Simulation summary

Within HSE06 hybrid DFT, substitutional nitrogen on the sulfur site (site 2 of 3) in ordered Sn0.5Ge0.5S0.375Se0.625 (space group Pm, no. 6) (1 out of 6) is found to have a calculated widest gap in the density of states around EF of 0.964 eV and a calculated energy of the lowest unoccupied state relative to the highest occupied state of 0.000 eV.

Within DFT-LDA, ordered CdS0.75Se0.25 (space group P-4m2, no. 115) is found to have a calculated widest gap in the density of states around EF of 0.592 eV and a calculated energy of the lowest unoccupied state relative to the highest occupied state of 0.592 eV.

YLuO3 (space group R-3) was studied in r2SCAN+D3(BJ), where its calculated widest gap in the density of states around EF equals 4.832 eV and its calculated energy of the lowest unoccupied state relative to the highest occupied state equals 4.832 eV.

Within PBEsol+D3, substitutional tin on the gallium site in GaGeO3 (space group P-31m, no. 162) (16.7% Sn doping) is found to have a calculated widest gap in the density of states around EF of 1.767 eV and a calculated energy of the lowest unoccupied state relative to the highest occupied state of 0.000 eV.

A neutral Ar interstitial in TlBC4N4 (space group C2/c) (40-atom cell) was studied in PBE0, where its calculated widest gap in the density of states around EF equals 7.234 eV and its calculated energy of the lowest unoccupied state relative to the highest occupied state equals 7.234 eV.

Substitutional silicon on the antimony site in Ca3SbBr3 (space group Pm-3m, no. 221) (1 out of 4) was studied in SCAN0, where its calculated widest gap in the density of states around EF equals 2.473 eV and its calculated energy of the lowest unoccupied state relative to the highest occupied state equals 0.000 eV.

A neutral oxygen vacancy (site 2 of 3) in ordered Ba0.5Sr0.5Al2O4 (space group Imm2, no. 44) (cell size N_atoms = 28) was studied in RS-DDH, where its calculated widest gap in the density of states around EF equals 5.405 eV and its calculated energy of the lowest unoccupied state relative to the highest occupied state equals 5.405 eV.

Within TASK, substitutional beryllium on the zinc site (site 2 of 3) in 6H-zinc monosulfide (1 out of 18) is found to have a calculated widest gap in the density of states around EF of 4.004 eV and a calculated energy of the lowest unoccupied state relative to the highest occupied state of 4.004 eV. When undoped ZnS (6H, P63mc) is measured, the band gap is 3.84 eV.

Within HSE06 hybrid DFT, a neutral Pb interstitial in Ca2ZrPbO6 (space group R3) (40-atom cell) is found to have a calculated widest gap in the density of states around EF of 2.059 eV and a calculated energy of the lowest unoccupied state relative to the highest occupied state of 2.059 eV.

A neutral Se vacancy (next to 3 K, 1 Sn and 2 Zr) in K2SnZrSe4 (space group P2/m) (32-atom cell) was studied in HSE06 hybrid DFT (remark: doubtful: a hybrid seldom loses a moment, so this one has probably kept a false state from its start), where its calculated widest gap in the density of states around EF equals 0.661 eV, its calculated energy of the lowest unoccupied state relative to the highest occupied state equals 0.661 eV, its total spin moment ms of the cell equals 0.000 Bohr magnetons and its largest on-site spin moment equals 0.238 Bohr magnetons.

Within TM, CdSiP2 (space group I-42d) is found to have a calculated widest gap in the density of states around EF of 1.324 eV and a calculated energy of the lowest unoccupied state relative to the highest occupied state of 1.324 eV. In the lab, CdSiP2 (I-42d) shows a band gap of 2.21 eV (chalcopyrite).

Within DD-PBE0, a neutral Rb-on-Cs antisite in CsRbY2Se4 (space group P-6m2) (32-atom cell) is found to have a calculated widest gap in the density of states around EF of 3.180 eV and a calculated energy of the lowest unoccupied state relative to the highest occupied state of 3.180 eV.

A neutral native sulfur interstitial in AsS (arsenic(II) sulfide) (space group P2_12_12_1, no. 19) (cell size N_atoms = 32) was studied in HISS, where its calculated widest gap in the density of states around EF equals 2.401 eV and its calculated energy of the lowest unoccupied state relative to the highest occupied state equals 2.401 eV. Experimentally, undoped AsS (realgar, P21/c) has a band gap of 2.5 eV.

Substitutional antimony on the germanium site (site 2 of 11) in ordered Ge0.6875Si0.3125 (space group Cm, no. 8) (4.55% Sb doping) was studied in HSE06 hybrid DFT, where its calculated widest gap in the density of states around EF equals 0.887 eV and its calculated energy of the lowest unoccupied state relative to the highest occupied state equals 0.000 eV.

Al2WO6 (space group P42/mnm) was studied in r2SCAN meta-GGA, where its calculated widest gap in the density of states around EF equals 2.013 eV and its calculated energy of the lowest unoccupied state relative to the highest occupied state equals 2.013 eV.

A neutral sulfur vacancy (site 2 of 2) in ordered ZnS0.4Se0.2Te0.4 (space group R3m, no. 160) (cell size N_atoms = 40) was studied in HSE06 hybrid DFT, where its calculated widest gap in the density of states around EF equals 0.922 eV and its calculated energy of the lowest unoccupied state relative to the highest occupied state equals 0.922 eV.

Substitutional aluminum on the gallium site in Ga2Se2Te (space group I4_1md, no. 109) (1 out of 12) was studied in optPBE-vdW, where its calculated widest gap in the density of states around EF equals 1.723 eV and its calculated energy of the lowest unoccupied state relative to the highest occupied state equals 1.723 eV.

Within DD-r2SCANH, P substituting for O in LiNbO3-type ZnGeO3 (space group R3c) (1 in 24) is found to have a calculated widest gap in the density of states around EF of 3.012 eV, a calculated energy of the lowest unoccupied state relative to the highest occupied state of 3.012 eV, a total spin moment ms of the cell of 1 Bohr magnetons and a largest on-site spin moment of 0.415 Bohr magnetons.

Within r2SCAN meta-GGA, a neutral sodium vacancy in NaAuS2O8 (space group P2_1/c, no. 14) (cell size N_atoms = 48) is found to have a calculated widest gap in the density of states around EF of 2.160 eV and a calculated energy of the lowest unoccupied state relative to the highest occupied state of 0.000 eV.

Substitutional silicon on the phosphorus site in K3CaHP2O8 (space group C2/m, no. 12) (1 out of 8) was studied in WC, where its calculated widest gap in the density of states around EF equals 4.983 eV and its calculated energy of the lowest unoccupied state relative to the highest occupied state equals 0.000 eV.

Within DFT (PBEsol), Cu2CrGaO4 (space group C2/m, no. 12) is found to have a calculated widest gap in the density of states around EF of 1.054 eV and a calculated energy of the lowest unoccupied state relative to the highest occupied state of 1.054 eV. In experiments on CuGa0.5Cr0.5O2 (alloy, rhombohedral delafossite, R-3m), the band gap is 2.86 eV (film, 10 K, UV-Vis transmittance).

In5P3S3 (space group Pm) was studied in DD-r2SCANH, where its calculated widest gap in the density of states around EF equals 1.979 eV and its calculated energy of the lowest unoccupied state relative to the highest occupied state equals 1.979 eV.

Within HSE12, Ca substituting for Sr in Sr2SnO4 (space group Cmce) (1 in 8) is found to have a calculated widest gap in the density of states around EF of 5.113 eV and a calculated energy of the lowest unoccupied state relative to the highest occupied state of 5.113 eV. When undoped Sr2SnO4 (Cmce) is measured, the optical gap is 4.6 eV (roughly, at an unstated temperature, by optical absorption).

Within HSE06 hybrid DFT, CuBC4N4 (copper(I) tetracyanoborate) (space group P-43m, no. 215) is found to have a calculated widest gap in the density of states around EF of 4.837 eV and a calculated energy of the lowest unoccupied state relative to the highest occupied state of 4.837 eV.